Simulation summary

Compound, Symmetry, System, Method, Remark, Result, experiment
PdS2Br6, P-1, -, DFT (LDA), doubtful: it includes the strain energy of another functional's geometry, formation energy per atom -0.4 eV atom⁻¹, -
B1 ClTl, -, +1% biaxial strain in the (110) plane, PET-OMat-S (machine-learned potential), without LO-TO splitting, highest Γ-point phonon frequency 61 cm^-1, unstrained ClTl (Pm-3m): zone-centre TO phonon 63.2 cm⁻¹
monoclinic CSe₂Ti₆, "C2/m, No. 12", -, DFT (r2SCAN), -, atomic volume 15 Å^3/atom, -
tetragonal AlMgSbTe₄, "I4̄, No. 82", -, PET-OMAD-S (machine-learned potential), -, formation energy per atom -0.3 eV atom⁻¹, -
trigonal C₃Hf₅TaV, "P3m1, No. 156", at 1.5 GPa, DFT (PBEsol), -, computed band gap Eg 0.0 eV, -
Mn2Pd4InAs, R-3m, on the lattice of Mn2Pd4InSb, hybrid DFT (HSE06), -, net magnetic moment μ 1.2 Bohr magnetons per atom, -
tetragonal AuNiPtZn, "P4/mmm, No. 123", spins ferromagnetic, LAK, -, net magnetic moment μ 0.2 Bohr magnetons per atom, -
monoclinic Ge₂In₂O₇, "C2/m, No. 12", at 9 GPa, DSH, -, computed smallest direct gap 5.676 eV, Ge2In2O7 (C2/m) at ambient pressure: band gap 4.43 eV
A15 InNb₃, -, -2% biaxial strain in the (001) plane, MS0, -, atomic volume 18 Å^3/atom, unstrained InNb3 (Pm-3n): volume 18.64 Å³/atom (diffraction)
orthorhombic Mn₃Ni₂Pt, "Pmma, No. 51", -, rSCAN, doubtful: it includes the strain energy of another functional's geometry, formation energy per atom -0.4 eV atom⁻¹, -
trigonal As₂Cd₂Sr, "P3̄m1, No. 164", -, DFT (r2SCAN), -, unit cell dimension a 4.480 Å; cell parameter along the c axis 7.452 Å; mass density 5.926 g cm⁻³; average distance from each atom to its closest neighbor 2.822 Å; shortest Sr nearest-neighbour distance 3.192 Å; distance from Sr to its farthest first-shell neighbor 3.192 Å, "a = 4.46, c = 7.42 Å"
BeZnHg4S2Se4, Cm, -, hybrid DFT (HSE06), -, computed band gap Eg 1.0 eV, -
monoclinic HfIn₂O₇Si, "Cm, No. 8", +0.8% uniaxial strain along [001], evGW@r2SCAN, -, computed smallest direct gap 5.501 eV, -
orthorhombic GaInO₄Sr, "Imma, No. 74", on the lattice of BaInGaO4, DFT (r2SCAN), -, conduction-band effective mass 0.28 m_e, -
rhombohedral N₈Ti₃Y₅, "R3̄m, No. 166", -0.8% uniaxial strain along [1-100], DFT (PBEsol), -, atomic volume 12 Å^3/atom, -
orthorhombic ClN₃, "Cmc2₁, No. 36", at 4 GPa, DFT (LDA), -, atomic volume 13 Å^3/atom, -